First-principles data

| Formula | Space group | Case | Method | Result | expt. |
|---|---|---|---|---|---|
| CaZnBr2 | R-3m | - | evGW0@r²SCAN | calculated smallest direct gap 5.948 eV | - |
| ordered CdS0.5Te0.5 | P3m1 | - | HSE06 | calculated smallest direct gap 0.893 eV | - |
| FrAgCu2Se2 | C2/m | under biaxial strain of +2% in the (010) plane, other dimensions fixed | PBEsol | calculated smallest direct gap 1.554 eV | - |
| ordered Mg2In0.5Ga0.5AsN4 | Pm | cell parameters taken from Mg4InGaSb2N8 | mBEEF | calculated smallest direct gap 1.874 eV | - |
| ordered CuIn0.5Ga0.5Te2 | I-4 | at 8 GPa | HSEsol | calculated smallest direct gap 1.721 eV | CuIn0.5Ga0.5Te2 (alloy, I-42d): band gap = 1.27 eV (film, optical absorption) |
| SrAgPO4 | I-4 | cell parameters taken from CaAgPO4 | HSE06 | calculated smallest direct gap 4.499 eV | - |
| BaCu2Se2 | P-3m1 | cell parameters taken from SrCu2Se2 | evGW0@PBEsol | calculated smallest direct gap 1.443 eV | unstrained BaCu2Se2 (Pnma): band gap = 1.63 eV (diffuse reflectance) |
| Pb3SnS4 | R-3m | cell parameters taken from Pb3SnSe4 | HSE06 | calculated smallest direct gap 0.935 eV | - |
| CsRb2Au3As2 | R-3m | - | PBEsol+D3 | calculated smallest direct gap 1.214 eV | - |
| ordered In0.4Al0.6As0.6P0.4 | R3m | under biaxial strain of +1% in the (0001) plane, other dimensions fixed | HSE06 | calculated smallest direct gap 2.062 eV | - |
| kesterite-type CZTS | - | ε_biax = +2.4% in the (001) plane | HISS | calculated smallest direct gap 2.014 eV; strain energy per atom 5.934 meV atom⁻¹; avg. in-plane stress (+ = tension) 1.944 GPa | - |
| ordered In0.25Al0.75Sb0.25As0.75 | P3m1 | ε_biax = -1.5% in the (10-10) plane | HSE06 | calculated smallest direct gap 1.115 eV; strain energy per atom 4.966 meV atom⁻¹; avg. in-plane stress (+ = tension) -2.083 GPa | - |
| ordered Zr0.5Ti0.5O2 | C2 | ε_biax = -1.5% in the (001) plane | HSE06 | calculated smallest direct gap 4.379 eV | unstrained Zr0.5Ti0.5O2 (alloy, Pbcn): band gap = 3.65 eV (diffuse reflectance at room temperature) |
| K2TeSOF4 | Cm | - | PBEsol | calculated smallest direct gap 2.113 eV | - |
| ordered Mg0.5Zn0.5S0.25Se0.75 | P3m1 | uniaxial strain ε = -1% along [11-20] | B1WC | calculated smallest direct gap 2.548 eV | - |
| Pb3CdSSe3 | Imm2 | ε_biax = +1% in the (001) plane | LDA | calculated smallest direct gap 1.022 eV | - |